First-principles data

O3-NaCoO2 by PET-MAD-S 1.6 (machine-learned potential) → V/N 9.3 Å^3/atom
3R-CaSi2 in R-3m by rev-vdW-DF2 → V/N 22.2 Å^3/atom; vs measured: CaSi2 (P-3m1): volume = 22.25 Å³/atom (diffraction)
BPSe4 in I-4 by GGA-PBEsol → V/N 22.2 Å^3/atom
In2AlP2As in I-4m2 by GFN1-xTB (tight binding) → V/N 24.8 Å^3/atom
Pt in Fm-3m by MACE-MPA-0 (machine-learned potential) → V/N 15.7 Å^3/atom; vs measured: volume = 15.09 Å³/atom (diffraction)
Ti2NbRu3 in P4/mmm by PET-OMAD-S (machine-learned potential) → V/N 14.5 Å^3/atom
KLiS in P4/nmm by WC → V/N 21.3 Å^3/atom
Ga3NAs2 in I-4m2 by GGA-PBE → V/N 19.2 Å^3/atom
Mg3LuSc2 in P-3m1 by LDA → V/N 22.3 Å^3/atom
zinc-blende ZnS in F-43m, at 2.5 GPa by PET-OMat-S (machine-learned potential) → V/N 19.5 Å^3/atom; vs measured: ZnS (F-43m) at ambient pressure: volume = 19.84 Å³/atom (diffraction)
rock-salt ZrC by GGA-PBEsol → V/N 12.7 Å^3/atom; vs measured: volume = 12.98 Å³/atom (298 K, diffraction)
Cu2O in Pn-3m by rigid-ion Morse (force field) → V/N 13.0 Å^3/atom; vs measured: volume = 12.97 Å³/atom (diffraction)
ZrTaC2 in P-6m2 by PW91 → V/N 12.0 Å^3/atom
rock-salt SrTe, at a pressure of 0.5 GPa by GGA-PBEsol → V/N 35.5 Å^3/atom
hexagonal Li3P by GGA-PBE → V/N 14.7 Å^3/atom; vs measured: volume = 14.63 Å³/atom (167 K, diffraction)
wurtzite BeO in P63mc by LDA → V/N 6.6 Å^3/atom; vs measured: volume = 6.90 Å³/atom (diffraction)
WNbGeSi3 in P4mm by GGA-PBEsol → V/N 14.2 Å^3/atom
YAg in Pm-3m by LDA → V/N 22.2 Å^3/atom; vs measured: volume = 23.70 Å³/atom (diffraction)
WMoC in P3m1 by LDA → V/N 12.0 Å^3/atom
antifluorite Na2Se in Fm-3m by PET-OMat-S (machine-learned potential) → V/N 26.8 Å^3/atom; vs measured: volume = 26.31 Å³/atom (diffraction)
diamond cubic Si in Fd-3m, at a pressure of 4.5 GPa by spline MEAM (force field) → V/N 19.0 Å^3/atom; vs measured: Si (Fd-3m) at ambient pressure: volume = 20.02 Å³/atom (298 K, diffraction)
diamond-cubic Ge in Fd-3m by GGA-PBE → V/N 23.8 Å^3/atom; vs measured: volume = 22.64 Å³/atom (298 K, diffraction)
Nb3MoN4 in P-6m2 by GGA-PBEsol → V/N 10.3 Å^3/atom
ordered In0.5Ga0.5N in R3m by GFN1-xTB (tight binding) → V/N 14.9 Å^3/atom